Simulation summary

[SevenNet-l3i5 (machine-learned potential)] lead tin selenide PbSn4Se5 (No. 139) (remark: without LO-TO splitting): highest-frequency Γ mode without LO–TO splitting = 133 cm⁻¹
[DFT-PBE] In2GaAsSb2 (No. 156), P = 6 GPa (remark: without LO-TO splitting): highest-frequency Γ mode without LO–TO splitting = 230 cm⁻¹
[CHGNet 0.3.0 (machine-learned potential)] ordered Hg0.5Zn0.5S0.5Se0.5 (No. 160), biaxially strained by +3% in the (0001) plane (remark: without LO-TO splitting): highest-frequency Γ mode without LO–TO splitting = 201 cm⁻¹
[DFT-PBE] WSeTe, sheet (remark: without LO-TO splitting): highest-frequency Γ mode without LO–TO splitting = 273 cm⁻¹
[DFT-PBE] Al5P2As3 (R3m), +1% biaxial strain in the (0001) plane (remark: without LO-TO splitting): highest-frequency Γ mode without LO–TO splitting = 437 cm⁻¹
[DFT-PBEsol] Sr2SbF (P4/mmm) (remark: without LO-TO splitting): highest-frequency Γ mode without LO–TO splitting = 178 cm⁻¹
[DFT-PBE] cubic perovskite SrHfS3 (remark: without LO-TO splitting): highest-frequency Γ mode without LO–TO splitting = 343 cm⁻¹
[DFT (LDA)] AlBNAs (No. 187) (remark: without LO-TO splitting): highest-frequency Γ mode without LO–TO splitting = 959 cm⁻¹
[DFT-PBEsol] Li3SbO4 (I4/mmm), +2.4% biaxial strain in the (001) plane, other dimensions held (remark: without LO-TO splitting): highest-frequency Γ mode without LO–TO splitting = 702 cm⁻¹
[non-SCC DFTB (tight binding)] low cristobalite (SiO2), P = 6 GPa (remark: without LO-TO splitting): highest-frequency Γ mode without LO–TO splitting = 1112 cm⁻¹; vs experiment: SiO2 (P41212) at ambient pressure: highest zone-centre phonon 1196 cm⁻¹ (powder, infrared spectroscopy)
[DFT (LDA)] GeS (No. 160) (remark: without LO-TO splitting): highest-frequency Γ mode without LO–TO splitting = 137 cm⁻¹
[MACE-MPA-0 (machine-learned potential)] Au3Ag3Sn2 (Pmm2) (remark: without LO-TO splitting): highest-frequency Γ mode without LO–TO splitting = 128 cm⁻¹
[DFT-PBEsol] TiSiO4 (No. 216) (remark: without LO-TO splitting): highest-frequency Γ mode without LO–TO splitting = 1071 cm⁻¹
[PET-MAD-S 1.6 (machine-learned potential)] Ta2CuAl intermetallic (No. 47) (remark: without LO-TO splitting): highest-frequency Γ mode without LO–TO splitting = 349 cm⁻¹
[PET-OMat-S (machine-learned potential)] Nb2Si3C3Sn2 (No. 160) (remark: without LO-TO splitting): highest-frequency Γ mode without LO–TO splitting = 874 cm⁻¹
[PET-MAD-S 1.6 (machine-learned potential)] B2 AuZn (No. 221), biaxially strained by -2% in the (001) plane (remark: without LO-TO splitting): highest-frequency Γ mode without LO–TO splitting = 140 cm⁻¹
[PET-OMat-S (machine-learned potential)] tantalum molybdenum nitride TaMo3N4 (No. 166) (remark: without LO-TO splitting): highest-frequency Γ mode without LO–TO splitting = 539 cm⁻¹
[MACE-MPA-0 (machine-learned potential)] hafnium zirconium titanium nitride Hf2ZrTi3N6 (No. 8) (remark: without LO-TO splitting): highest-frequency Γ mode without LO–TO splitting = 609 cm⁻¹
[DFT-PBEsol] B4PN3 (No. 215) (remark: without LO-TO splitting): highest-frequency Γ mode without LO–TO splitting = 1160 cm⁻¹
[DFT-PBEsol] B2 TiCu (No. 221) (remark: without LO-TO splitting): highest-frequency Γ mode without LO–TO splitting = 206 cm⁻¹
[MACE-MPA-0 (machine-learned potential)] zinc blende MgSe (remark: without LO-TO splitting): highest-frequency Γ mode without LO–TO splitting = 252 cm⁻¹
[DFT-PBE] La4InSnGe4 (P4/m) (remark: without LO-TO splitting): highest-frequency Γ mode without LO–TO splitting = 204 cm⁻¹
[rev-vdW-DF2] β-SnSe (Cmcm), -0.8% biaxial strain in the (010) plane (remark: without LO-TO splitting): highest-frequency Γ mode without LO–TO splitting = 157 cm⁻¹
[DFT-PBE] PbCu2O2 (I41/amd) (remark: without LO-TO splitting): highest-frequency Γ mode without LO–TO splitting = 579 cm⁻¹
[DFT-PBEsol] GaAlNP (No. 156) (remark: without LO-TO splitting): highest-frequency Γ mode without LO–TO splitting = 543 cm⁻¹
[DFT-PBE] zinc-blende GaSb (F-43m), -1.6% uniaxial strain along [001] (remark: without LO-TO splitting): highest-frequency Γ mode without LO–TO splitting = 217 cm⁻¹; vs experiment: unstrained GaSb (zinc blende, F-43m): highest zone-centre phonon 225.6 cm⁻¹ (Raman scattering)
[DFT-PBEsol] In4PAs3 (R3m) (remark: without LO-TO splitting): highest-frequency Γ mode without LO–TO splitting = 307 cm⁻¹
[PET-OMAD-S (machine-learned potential)] Re3As2S3 (No. 189) (remark: without LO-TO splitting): highest-frequency Γ mode without LO–TO splitting = 390 cm⁻¹
[MACE-MPA-0+D3(BJ) (machine-learned potential)] TiPBr (P3m1) (remark: without LO-TO splitting): highest-frequency Γ mode without LO–TO splitting = 294 cm⁻¹
[DFT-PBE] scandium indium gallium oxide ScIn2GaO6 (No. 187) (remark: without LO-TO splitting): highest-frequency Γ mode without LO–TO splitting = 622 cm⁻¹
[rigid-ion Morse (force field)] strontium scandium zirconium oxide SrSc2ZrO6 (No. 121) (remark: without LO-TO splitting): highest-frequency Γ mode without LO–TO splitting = 889 cm⁻¹
[MACE-MPA-0 (machine-learned potential)] aluminum germanide Al3Ge (No. 194) (remark: without LO-TO splitting): highest-frequency Γ mode without LO–TO splitting = 218 cm⁻¹